MnLiI3 (P6322, hexagonal) by r2SCAN+U+rVV10 -> magnetic moment 0.00 μ_B/atom
Fe2Mg2O5 (P21/c, monoclinic) by r2SCAN+U -> magnetic moment 0.00 μ_B/atom
CrLaOTe (P4/nmm, tetragonal) by r2SCAN -> magnetic moment 0.00 μ_B/atom
Cr2KO3 (R-3m, rhombohedral) by r2SCAN -> magnetic moment 0.00 μ_B/atom
Cr4VGeB2 (I4/mcm, tetragonal) by r2SCAN -> magnetic moment 0.41 μ_B/atom
VMnO2 (R-3m, rhombohedral) by r2SCAN -> magnetic moment 0.00 μ_B/atom
cubic LiI by r2SCAN+D4 -> magnetic moment 0.00 μ_B/atom
Ga3MnO6 (C2/m, monoclinic) by r2SCAN -> magnetic moment 0.00 μ_B/atom
D019 Fe3Sn (P63/mmc) by PBE -> magnetic moment 1.73 μ_B/atom; vs experimental value: net moment = 1.7 μB/atom (at 2 K, by SQUID magnetometry, on a single crystal)
VTeSe (P21/m, monoclinic) by r2SCAN (remark: the magnetic order is undecided) -> magnetic moment 0.00 μ_B/atom
Zr3Mg2 (I4/mmm, tetragonal) by r2SCAN -> magnetic moment 0.00 μ_B/atom
MnTcBr2Cl4 (C2) by r2SCAN+U -> magnetic moment 0.00 μ_B/atom
Fe4NiLiO8 (C2/m, monoclinic) by r2SCAN+U -> magnetic moment 0.07 μ_B/atom
LuSrNaCl6 (P-31c, trigonal) by PBE -> magnetic moment 0.00 μ_B/atom
PbPdSr (P-62m, hexagonal) by r2SCAN -> magnetic moment 0.00 μ_B/atom
ZnGdI5 (P-1, triclinic) by r2SCAN+rVV10 (remark: the magnetic order is undecided) -> magnetic moment 0.00 μ_B/atom